{"compound": "La2Al2B9", "space_group": "I4/mmm", "system": "element: Al", "method": "r2SCAN, with a core hole", "mean Al 2p3/2 binding energy with a core hole [eV]": 72.29, "range of the Al 2p3/2 binding energies over the sites [eV]": 0.63}
{"compound": "Fe₄Ni₅Al₁₀(110) slab", "space_group": "P4/m, no. 83", "method": "r2SCAN", "surface energy [J/m2]": 2.04}
{"compound": "Dy₇As₃Se₆", "space_group": "P-31m, no. 162", "method": "r2SCAN", "remark": "4f moments left out", "net moment [μB/atom]": 0.00}
{"compound": "Tl₁₁AgSr₁₂Br₂₄Cl₁₂", "space_group": "Imm2, no. 44", "method": "r2SCAN+rVV10", "density [g/cm³]": 4.84, "energy above competing phases [meV/atom]": 66, "cohesive energy [eV/atom]": 3.66}
{"compound": "Th₂O₂S", "space_group": "I4/mmm, no. 139", "method": "r2SCAN", "net moment [μB/atom]": 0.15}
{"compound": "Cu₄As₇TeO₂₄(001) slab", "space_group": "C2, no. 5", "method": "RPBE", "remark": "relaxed again to a c axis 7% longer than its try's", "adsorption energy of O by RPBE [eV]": 3.53, "adsorption energy of OOH by RPBE [eV]": 3.91, "adsorption energy of O less that of OOH by RPBE [eV]": -0.38}
{"compound": "BaLa₉Al₂N₈", "space_group": "P4mm, no. 99", "method": "r2SCAN", "theoretical band gap [eV]": 0.00}
{"compound": "FeVSi2O6", "space_group": "Pna21", "method": "r2SCAN+U", "energy of formation [eV/atom]": -2.62}
{"compound": "Ac₂BiO₂", "space_group": "I4/mmm, no. 139", "method": "r2SCAN", "bulk modulus [GPa]": 58}
{"compound": "CaSn₂Bi(010) slab", "space_group": "Cmcm, no. 63", "method": "r2SCAN+rVV10", "surface energy [J/m2]": 0.65}
{"compound": "Sn3Ge19Si4", "space_group": "C2", "method": "r2SCAN+rVV10", "net moment [μB/atom]": 0.00}
{"compound": "CoMoN₂(11-24) slab", "space_group": "P6₃/mmc, no. 194", "method": "r2SCAN", "surface energy [J/m2]": 2.18}
{"compound": "Sc2Ir3Bi", "space_group": "P4/nmm", "method": "r2SCAN", "shear modulus [GPa]": 33, "Young's modulus [GPa]": 82}
{"compound": "Pt13Te23", "space_group": "P31m", "method": "r2SCAN+rVV10", "volume [Å³/atom]": 24.3}
{"compound": "InMoO2", "space_group": "P21/m", "method": "r2SCAN+rVV10", "volume [Å³/atom]": 13.9}
{"compound": "NaZr₂N₃", "space_group": "P-3m1, no. 164", "method": "r2SCAN", "volume [Å³/atom]": 12.9}
{"compound": "ordered W₀.₅Mo₀.₅S₂", "space_group": "Pc, no. 7", "method": "HSE06", "theoretical band gap [eV]": 1.48, "observed": "W0.5Mo0.5S2 (alloy, P63/mmc): band gap 1.4 eV (photoluminescence at ambient conditions)"}
{"compound": "Cs2KGdH6", "space_group": "Fm-3m", "method": "HSE06", "energy of formation [eV/atom]": -0.30}
{"compound": "NaAlP₂", "space_group": "P2₁2₁2₁, no. 19", "method": "HSE06", "net moment [μB/atom]": 0.00}
{"compound": "Nb2BS2", "space_group": "R-3m", "system": "(0001) surface", "method": "r2SCAN+rVV10", "work function [eV]": 5.91}
{"compound": "Ta₄Rh₉Pt₇", "space_group": "Pm, no. 6", "method": "r2SCAN", "density [g/cm³]": 16.77, "energy above competing phases [meV/atom]": 122, "cohesive energy [eV/atom]": 6.51, "states at Fermi level [per eV per atom]": 1.03}
{"compound": "LaHfO₃F", "space_group": "Pc, no. 7", "method": "r2SCAN", "theoretical band gap [eV]": 5.18}
{"compound": "GdMgZn2N16H32Cl8", "space_group": "P2/m", "method": "r2SCAN+rVV10", "shear modulus [GPa]": 12, "Young's modulus [GPa]": 32}
{"compound": "Zn2TeS", "space_group": "Cm", "method": "derived from a search for surface states (r2SCAN)", "remark": "may differ on a face or cut of like energy", "share of the crystal's semilocal gap that the face keeps [%]": 100}